Zn2SSe (F-43m) | MACE-MPA-0 (machine-learned potential) | E − E(R3m ordering): 0.154 meV per atom
3C-SiC (F-43m), +3% biaxial strain in the (111) plane, other dimensions held | GW (G0W0@PBE) | calculated lowest direct bandgap: 5.315 eV [observed: unstrained SiC (cubic, F-43m): smallest direct gap = 6.0 eV (300 K)]
wurtzite SiGe (P63mc) | BLYP (remark: without LO-TO splitting) | ω_max(Γ): 381 1/cm [observed: Si0.5Ge0.5 (diamond-type random alloy, Fd-3m): highest zone-centre phonon = 490 cm⁻¹ (film, 300 K, Raman scattering)]
Tl4AsF (R-3m), +2% uniaxial strain along [11-20] | PBEsol | lattice parameter c: 18.40 Å | crystallographic density Dx: 9.895 g/cm³ | mean distance to the closest neighbouring atom: 2.688 Å | minimum first-shell distance around Tl: 2.469 Å | longest Tl–X distance (X = first-shell neighbor): 3.150 Å
Cd2SeTe (R3m, no. 160) | SevenNet-0 (machine-learned potential) | Voigt–Reuss–Hill shear modulus: 9.50 GPa | polycrystalline Young's modulus (Hill): 26.19 GPa | second-order elastic constant C11: 47.76 GPa | second-order elastic constant C12: 28.31 GPa | second-order elastic constant C13: 28.55 GPa | second-order elastic constant C33: 58.69 GPa
Ba2O6PbSn (P4/mmm, no. 123) | PBE+D3 | mean atomic volume: 15.5 Å3/atom
rock-salt CaTe (Fm-3m), -1% uniaxial strain along [001] | r2SCAN | strain energy: 0.958 meV per atom | axial stress under uniaxial loading (tensile positive): -0.921 GPa
BaS (P63/mmc), started as NiAs type | r2SCAN | calculated lowest direct bandgap: 2.809 eV [observed: BaS (phase not stated): smallest direct gap = 3.94 eV (2 K, at X)]
MoN2 (P63/mmc, no. 194) | r2SCAN | mean atomic volume: 9.5 Å3/atom
N8Si3Zr3 (R3, no. 146) | PET-OMat-S (machine-learned potential) (remark: without LO-TO splitting) | ω_max(Γ): 888 1/cm
NNaO2 (Imm2, no. 44), -2.4% equibiaxial strain in (100) | GW (G0W0@PBE) | calculated bandgap energy: 6.54 eV [observed: unstrained NNaO2 (Imm2): optical gap = 3.14 eV (293.15 K, optical absorption edge)]
O4SiTi (P2, no. 3) | LDA (remark: doubtful) | conduction-band effective mass: 1.69 m₀
Co2CuAl (P4/mmm) | PBEsol | formation energy: -0.13 eV/atom
AlBP2 (P-3m1) | r²SCAN+D3(BJ) | electronic density of states near the Fermi level (within about 0.2 eV): 0.300 states/eV per atom
CdSSeZn (P3m1, no. 156) | PET-OMAD-S (machine-learned potential) (remark: without LO-TO splitting) | ω_max(Γ): 326 1/cm
GeIn2MgO6 (P-6m2, no. 187) | MACE-MPA-0 (machine-learned potential) | Voigt–Reuss–Hill shear modulus: 47.80 GPa | polycrystalline Young's modulus (Hill): 128.6 GPa | second-order elastic constant C11: 211.2 GPa | second-order elastic constant C12: 145.5 GPa | second-order elastic constant C13: 100.4 GPa | second-order elastic constant C33: 164.9 GPa